vdW-DF-cx predicts that Br2ClILi4 (I-4) (remark: doubtful) has a hole mass (harmonic mean over directions) of 1.931 m_e.
r2SCAN predicts that BRu (P63/mmc) has a density of 9.164 g/cm³, a mean distance to the nearest neighbour of 2.186 Å, a lattice constant a of 2.855 Å, a lattice constant c of 5.744 Å and a shortest distance from Ru to another atom of 2.186 Å.
PBEsol predicts that Ni2SiTi (Fm-3m) has a lowest optical phonon at the zone centre (negative if imaginary) of 109.7 cm⁻¹.
r2SCAN predicts that TiCu2Al (Fm-3m) (+1% biaxial strain in the (110) plane) has a volume of 14 Å³/atom. In the lab, unstrained TiCu2Al (Fm-3m) shows a volume of 13.66 Å³/atom (diffraction).
HSE06 predicts that Al6YZr (P-6m2) (remark: doubtful: it includes the strain energy of another functional's geometry) has a formation energy of -0.5 eV/atom.
AM05 predicts that Li2BaCaSb2 (P-3m1) (remark: without LO-TO splitting) has a highest zone-center phonon frequency of 364 cm-1.
PET-OMAD-S (machine-learned potential) predicts that BaMo2O8Sr (Pm) (+0.8% biaxial strain in the (100) plane) has a lowest optical phonon at the zone centre (negative if imaginary) of 37.83 cm⁻¹.
r2SCAN gives Mg3O2Se (Cc) a formation energy of -2.2 eV/atom.
r2SCAN gives Hf2MoAg (P4/mmm) a formation energy of -0.1 eV/atom.
mBEEF gives AsMgSe3 (R-3) a calculated band gap of 2.1 eV.
RPA@r2SCAN gives Pt2TaV (P4/mmm) an energy of mixing from VPt and TaPt in the P4/mmm structure of -17.10 meV/atom.
rev-vdW-DF2 predicts that Sc2Se3 (Fddd) (remark: doubtful: it includes the strain energy of another functional's geometry) has a formation energy of -1.7 eV/atom.